DFT results

Crystal & Symmetry & Case & Functional & Remark & Result & experiment \\
\hline
Mo$_3$Ru$_4$Co & Cmm2, no. 35 & - & r2SCAN+rVV10 & - & density of states within about 0.2 eV of the Fermi level 0.875 states/eV per atom & - \\
beta-PbO & Pbcm, no. 57 & - & DFT-HSE06 & - & onset of strong absorption (10 per μm) 3.501 eV; reflectance at 589 nm 18.34 %; refractive index at 589 nm 2.498; extinction coefficient at 589 nm 0.000; refractive index at 193 nm 1.913; extinction coefficient at 193 nm 1.475 & refractive index 2.61 (massicot, at 589 nm) \\
HfTaSnTe$_6$ & P3m1, no. 156 & uniaxial strain ε = +2% along [11$\bar{2}$0] & HSE06+D3(BJ) & - & computed band gap 0.00 eV & - \\
cubic CaSiO3 perovskite & Pm-3m & at 9 GPa & DFT (LDA) & - & hole mass (harmonic mean over directions) 0.843 m_e & - \\
BaCuZn$_2$ & Cmcm, no. 63 & - & DFT-r2SCAN & - & density of states within about 0.2 eV of the Fermi level 0.459 states/eV per atom & - \\
zinc blende CdS & F$\bar{4}$3m, no. 216 & shear strain of +1.5% between the [110] and [001] directions & TASK & - & mean electron effective mass 0.21 electron masses & unstrained CdS (hexagonal, P63mc): electron mass 0.21 m_e \\
Sc2GaF9 & P-3m1 & -2.4% uniaxial strain along [0001] & BEEF-vdW & doubtful & hole mass (harmonic mean over directions) 3.329 m_e & - \\
TiCu$_2$Al & Fm$\bar{3}$m, no. 225 & - & HISS & - & elastic constant C44 111.3 GPa; Poisson's ratio (Hill average) 0.295; longitudinal speed of sound in a polycrystal 6.195 km/s; transverse speed of sound in a polycrystal 3.341 km/s; elastic Debye temperature 467.4 K & - \\
K$_2$BaCd$_2$Se$_4$ & C2/m, no. 12 & - & WC & - & computed smallest direct gap 1.264 eV & - \\
TaCo6Ti5 & Cmmm & at 20 GPa & DFT-PBEsol & - & density of states within about 0.4 eV of the Fermi level 1.095 states/eV per atom; largest spin moment on one atom 0.000 μB & - \\
K3ScH2F4 & C2/m & - & DFT-PBEsol & - & volume 17.5 Å³ per atom & - \\
Ni3AgIn2Bi & Cm & - & DFT-r2SCAN & - & volume 17.8 Å³ per atom & - \\
SrCaPd$_2$CuGe$_3$ & P1, no. 1 & uniaxial strain ε = +1% along [001] & DFT-HSE06 & - & computed band gap 0.00 eV & - \\
CO$_2$ & Pbcn, no. 60 & at p = 8 GPa & optB86b-vdW & - & volume 10.4 Å³ per atom & CO2 (Pa-3) at ambient pressure: volume 14.82 Å³/atom (150 K, diffraction) \\
Co2NiIn & P4/mmm & - & DFT-r2SCAN & - & volume 13.1 Å³ per atom & - \\
Nb3Ir & Pm-3n & +1.2% biaxial strain in the (111) plane & DFT (LDA) & - & density of states within about 0.2 eV of the Fermi level 0.700 states/eV per atom & - \\
TiSnSe$_2$Te$_2$ & P2/m, no. 10 & - & optB88-vdW & doubtful: it includes the strain energy of another functional's geometry & formation energy -0.55 eV per atom & - \\
Ba3Ti2O7 & Imm2 & - & rigid-ion Morse (force field) & doubtful & shear modulus (Hill average) 53.39 GPa; Young's modulus (Hill average) 139.7 GPa; Poisson's ratio (Hill average) 0.308; longitudinal speed of sound in a polycrystal 5.661 km/s; transverse speed of sound in a polycrystal 2.982 km/s; elastic Debye temperature 409.1 K & - \\
CrCo6Sn & P4/mmm & - & MS1 & - & density of states within about 0.2 eV of the Fermi level 0.709 states/eV per atom; spin polarisation near the Fermi level 28.16 %; largest spin moment on one atom 2.893 μB & - \\
Sr2AsBr & R-3m & on the lattice of Sr2AsCl & DFT-HSE06 & - & mean electron effective mass 0.40 electron masses & - \\
MoFeIr2 & P4/mmm & -1.2% uniaxial strain along [001] & r2SCAN+SOC & - & density of states within about 0.2 eV of the Fermi level 0.664 states/eV per atom; mean Fermi velocity 4.073 10⁵ m/s; energy relative to the unstrained cell 2.623 meV/atom; uniaxial stress, positive in tension -5.210 GPa & - \\
Pb3Si4C2Ge5 & R3m & - & DFT-PBEsol & - & volume 21.7 Å³ per atom & - \\
Ru3Ga2B2 & Cmmm & on the lattice of Ru3Al2B2 & DFT (LDA) & - & density of states within about 0.2 eV of the Fermi level 0.470 states/eV per atom & - \\
Nb2V3Fe & R-3m & - & DFT (LDA) & - & density of states within about 0.2 eV of the Fermi level 0.949 states/eV per atom & - \\
MoWIr4Cd2 & P4/mmm & - & PET-OMat-S (machine-learned potential) & - & bulk modulus 205 GPa & - \\
CoCuSn & I4mm, no. 107 & at p = 8 GPa & DFT (LDA) & - & density of states within about 0.2 eV of the Fermi level 0.703 states/eV per atom; mean Fermi velocity 3.529 10⁵ m/s; spin polarisation near the Fermi level -28.51 %; largest spin moment on one atom 0.591 μB & - \\
Li$_2$Lu$_2$Pd$_2$SiGe & R3m, no. 160 & - & DFT-PBEsol & - & volume 15.8 Å³ per atom & - \\
KGeBiI$_6$ & P312, no. 149 & - & DFT-PBEsol & - & lowest optical phonon at the zone centre (negative if imaginary) 11.84 cm⁻¹; mean electronic relative permittivity 5.298; long-wavelength refractive index (mean over directions) 2.302 & - \\
SmIr3B & Pm-3m & -1.5% biaxial strain in the (001) plane & DFT-r2SCAN & doubtful: the cells may be in different spin or electronic states, so their differences needn't come from the stated change & net magnetic moment 1.00 μB per atom & - \\
Sc$_2$Co$_3$Fe & P6$_3$/mmc, no. 194 & - & SevenNet-l3i5 (machine-learned potential) & - & formation energy -0.39 eV per atom & - \\
Pb$_3$S$_2$Te & C2/m, no. 12 & ordered variant in Immm & LAK & doubtful: it includes the strain energy of another functional's geometry & energy relative to the C2/c order 5.413 meV/atom & - \\
TiRh$_4$Zn$_2$Ge & P4/mmm, no. 123 & - & DFT-PBEsol & without LO-TO splitting & highest zone-center phonon frequency 288 cm⁻¹ & - \\